Calculated properties

Formula  Space group  Method  Remark  Result  measured
Pu2UAcO8  Pmmm  r2SCAN  -  J_s 0.63 T; spin polarization ratio at the Fermi level 100 %  -
Cu3AgO2  R-3m  r2SCAN  -  electron effective mass in the ab plane 1.5 mₑ; c-axis electron effective mass 1.0 mₑ  -
Co2NiTe4  Fd-3m  r2SCAN  metallic, and in good metals electrons carry most of the heat  bulk modulus divided by modulus of rigidity 2.09; longitudinal acoustic velocity 4.39 km s⁻¹; v_t 2.37 km s⁻¹; mean sound speed 2.65 km s⁻¹; θ_Debye 286 K; amorphous limit of the lattice thermal conductivity 0.67 W/(m·K)  -
Ba7As3  P63mc  r2SCAN+rVV10  -  mean atomic volume 42.2 Å³ per atom  -
ScPO4  P6422  HSE06  -  calculated VBM–CBM gap 6.86 eV  ScPO4 (I41/amd): optical gap = 7.0 eV (single crystal, excitonic)
ordered ScMg0.5Zn0.5Ga  P-6m2  r2SCAN  -  formation enthalpy -0.47 eV/atom  -
rock-salt YbSe  -  r2SCAN+rVV10  -  Re(ε) at 633 nm 2.8; ε_2 at 633 nm 3.9  -
GaPd4Mn2Sb  R-3m  r2SCAN  -  ρ × λ (worst axis) 20.0 ×10⁻¹⁶ Ω m²; spin polarization of the current 24 %  -
CoSrO3  R-3m  r2SCAN  -  Curie transition temperature 965 K; T_ord (mean field) 1690 K; T_CW 1690 K; width of the magnon spectrum 725 meV  CoSrO3 (cubic perovskite, Pm-3m): Curie temperature = 305 K (single crystal, high-pressure synthesis)
CoNiLi2F6  R3  r2SCAN+U  -  mean Bader charge on lithium atoms 0.92 e; mean Bader charge on nickel atoms 1.49 e; mean Bader charge on cobalt atoms 1.55 e; mean Bader charge on fluorine atoms -0.81 e  -
IrCoMnTa  Pmmm  r2SCAN  -  CIE 1976 lightness 76; a* 1; b* (CIELAB color) -4; metric chroma C*_ab 4  -
RhAlF6  R-3  r2SCAN  -  electron effective mass in the ab plane 8.8 mₑ; c-axis electron effective mass 4.0 mₑ  -